Computed values

orthorhombic MnFePtPd (Pmmm, #47), pressure: 5 GPa / DFT (PBEsol) / calculated band gap 0.00 eV
hexagonal diamond Si (P63/mmc) / spline MEAM (force field) / softest optical mode frequency at q = 0 (negative if unstable) 156.7 cm-1
trigonal InB2N2P (P3m1, #156) / MACE-MPA-0 (machine-learned potential) / E_f -0.10 eV per atom
orthorhombic HfZrO4 (Pmmn, #59), (001) biaxial strain, ε = +0.75% / DFT (PBEsol) / mean atomic volume 11.1 Å3/atom
trigonal Ru2Rh3Co3 (P3m1, #156), (0001) biaxial strain, ε∥ = +3%, ε⊥ = 0 / DFT (PBEsol) (remark: doubtful) / E_strain 41.19 meV per atom
monoclinic HfTaNb5N7 (Cm, #8) / MACE-MPA-0 (machine-learned potential) / Hill-averaged shear modulus GH 83.80 GPa / Young's modulus E in the Hill approximation 229.8 GPa / νH 0.371 / longitudinal acoustic velocity (polycrystalline average) 6.479 km/s / isotropic aggregate VS 2.931 km/s / elastic-constant Debye temperature TD 439.6 K
cubic AlN (F-43m, #216) / PET-OMat-S+D3(BJ) (machine-learned potential) / E_f -1.54 eV per atom; vs experimental value: AlN (hexagonal, P63mc): formation enthalpy = -318.6 kJ/mol
ZrSn3S8 (R-3m), -1% uniaxial strain along [0001] / DFT (PBE) / me* 0.47 m_0
rhombohedral NiSnO3 (R-3, #148) / AM05 / me* 0.24 m_0
hexagonal CdIn (P-6m2, #187) / DFT (r2SCAN) / softest optical mode frequency at q = 0 (negative if unstable) 23.91 cm-1
monoclinic CoPdNi2Si8 (Cm, #8) / DFT (r2SCAN) / E_f -0.33 eV per atom
rhombohedral Cd2SnGeO6 (R3, #146), (0001) biaxial strain, ε = -0.5% / DFT (PBE) / strain component in the direction normal to (0001) 0.498 %
rhombohedral VAlS3 (R32, #155) / DFT (PBEsol) / net magnetization 0.40 Bohr magnetons per atom
tetragonal MoSiC2 (P-4m2, #115) / PET-OMat-S (machine-learned potential) / mean atomic volume 11.7 Å3/atom
scheelite-type SiZrO4, pressure: 3 GPa / DFT (PBEsol) / volumetric mass density 5.248 g/cm3 / avg. NN distance rNN 1.741 angstrom / minimum nearest-neighbour distance for Zr 2.128 angstrom; vs experimental value: SiZrO4 (reidite, scheelite type, I41/a) at ambient pressure: density = 5.16 g/cm³
tetragonal BaO2 / PBE+D3(BJ) / mean atomic volume 16.8 Å3/atom; vs experimental value: volume = 16.33 Å³/atom (diffraction)